Simulation summary

Calculations on BaVF7 (Pa-3) with HSE06 hybrid DFT yield a theoretical VBM–CBM gap of 4.54 eV.

With r²SCAN+U, we obtain for Ba15Cu8CdW8O48 (P-4m2) a crystallographic density Dx of 7.60 g/cm3 and an energy relative to competing phases of 29 meV/atom.

With r²SCAN+rVV10, we obtain for MgIn9 (P2/m) a total magnetic moment per atom of 0.00 μ_B/atom.

With r2SCAN meta-GGA, we obtain for Y3Sc7O14 (P1) a total magnetic moment per atom of 0.00 μ_B/atom.

With HSE06 hybrid DFT, we obtain for In2V3Cl8 (P63/mmc) a theoretical VBM–CBM gap of 2.59 eV.

With r2SCAN meta-GGA, we obtain for Li3NbO4 (Pmn21) an elastic shear modulus of 31 GPa and a modulus of elasticity in tension of 79 GPa.

With r2SCAN meta-GGA, we obtain for Ca2Al2O5 (Ima2) a hydrogenic donor binding energy of 75.67 meV, an aB* of a hydrogen-like donor of 8.4 Å and a static relative permittivity εr screening a point charge of 11.4.

With r2SCAN meta-GGA, we obtain for Ti24O47(O2) (Amm2) a crystallographic density Dx of 4.25 g/cm3, an energy relative to competing phases of 42 meV/atom and an E_coh of 6.69 eV atom⁻¹.

Calculations on La4Nd2O9 (C2/m) with HSE06 hybrid DFT (remark: 4f levels left out) yield a theoretical VBM–CBM gap of 4.89 eV.

Calculations on Sr3Sc2Si3O12 (Ia-3d) with r2SCAN meta-GGA yield a theoretical VBM–CBM gap of 4.29 eV.

Calculations on LiMgAlTeO6 (R3) with HSE06 hybrid DFT yield a theoretical minimum direct band gap of 5.55 eV.

With r2SCAN meta-GGA, we obtain for Sc7Hf12TiMo4N24H (P1) (no spin) a crystallographic density Dx of 9.92 g/cm3, an E_coh of 6.82 eV atom⁻¹ and a N(EF) of 0.019 per eV per atom.

Calculations on the (210) surface of Rh4AgIn5 (P4/m) with r²SCAN+rVV10 yield a work function Φ of 4.38 eV.

Calculations on Na23Ag(CN2)12 (Cm) with r2SCAN meta-GGA yield a crystallographic density Dx of 2.42 g/cm3, an energy relative to competing phases of 21 meV/atom and an E_coh of 4.43 eV atom⁻¹.

With DFT-LDA, we obtain for W16Mo15Ru (Immm) a bulk modulus B of 316 GPa.

Calculations on PbCd5O4(BO3)2 (Pnma) with r2SCAN meta-GGA (remark: no self-trapped carrier was found) yield a self-trapping energy of the electron polaron of 0.00 eV.

With r2SCAN meta-GGA, we obtain for the (100) surface of beta-P4S3I2 (remark: on (100), next to P and S) an activation barrier Ea for dissociative adsorption of H2(g) calculated with the r2SCAN functional of 1.33 eV, a r2SCAN dissociative adsorption energy of H2 (adjacent fragments) of 0.25 eV and an ETS for H2 dissociation in r2SCAN of 1.33 eV.

With RPBE, we obtain for the (100) surface of ordered In0.5Al0.5Se (I4/mcm) (remark: relaxed again to a volume 14% larger than its try's) an oxygen adsorption energy calculated with the RPBE functional of 0.79 eV, a CO adsorption energy using the revised PBE functional of Hammer, Hansen and Nørskov of -0.03 eV and a relative adsorption energy Ead(O) − Ead(CO) at the RPBE level of 0.82 eV.

With r2SCAN meta-GGA, we obtain for the (110) surface of GaVO4 (Cmcm) (on: cation) (remark: with the H2O and NH3 split) a ΔΔE_ads(H2O − NH3) at a metal/metalloid ion site of -0.28 eV.

With r2SCAN meta-GGA, we obtain for YRh3Sn2 (P6/mmm) a total magnetic moment per atom of 0.00 μ_B/atom.

With HSE06 hybrid DFT, we obtain for AgAlS2 (Pmc21) a theoretical VBM–CBM gap of 2.87 eV. Experimentally, AgAlS2 (I-42d) has a band gap of 3.13 eV (single crystal, room-temperature gap).

With r2SCAN meta-GGA, we obtain for Cs4NaSnWO3F9 (R3m) an energy of the self-trapped electron level below the conduction band edge of 3.90 eV, a self-trapping energy of the electron polaron of 1.71 eV and an energy gain from electron self-localization on a metal or metalloid atom of 1.71 eV.

With evGW0, we obtain for Nb4Pt4In3Ga (P-43m) a theoretical VBM–CBM gap of 0.90 eV.

Calculations on BaZn2As2 (P-3m1) with the study of doping limits (r²SCAN+rVV10, against HSE06's band edges) yield an E_CBM − E_pin for n-type doping of -0.16 eV and a p-type pinning level E_pin − E_VBM of -0.73 eV.

Calculations on fergusonite LaNbO4 (C2/c) with r2SCAN meta-GGA yield a crystallographic density Dx of 5.85 g/cm3, an energy relative to competing phases of -84 meV/atom and an E_coh of 7.05 eV atom⁻¹. Experiment gives LaNbO4 (C2/c) a density of 5.906 g/cm³ (monoclinic, powder, X-ray density, XRD unit cell).

Calculations on Bi2S3 (P-3c1) with HSE06 hybrid DFT yield a theoretical VBM–CBM gap of 1.41 eV. In the lab, Bi2S3 (phase not stated) shows a band gap of 1.3 eV (direct, approximate).

With r2SCAN meta-GGA, we obtain for a neutral missing N atom (v_N) in Ba2ZnN2 (I4/mmm) (N-rich growth conditions) an E_f of 1.17 eV.

With r2SCAN meta-GGA, we obtain for Zr2GeSiSe2 (P21/m) an elastic shear modulus of 71 GPa and a modulus of elasticity in tension of 174 GPa.

With r²SCAN+rVV10, we obtain for TaTe (P4/nmm) a mean atomic volume of 23.8 Å³ per atom.

With r2SCAN meta-GGA, we obtain for the (101) surface of MnP-type CoP a surface energy of 1.36 J m-2.

With r2SCAN meta-GGA, we obtain for the (001) surface of ordered Cd0.25Zn0.75O (P21) a surface energy of 1.05 J m-2.

Calculations on Pb2ZnSeF4 (Imm2) with r2SCAN meta-GGA yield a bulk modulus B of 59 GPa.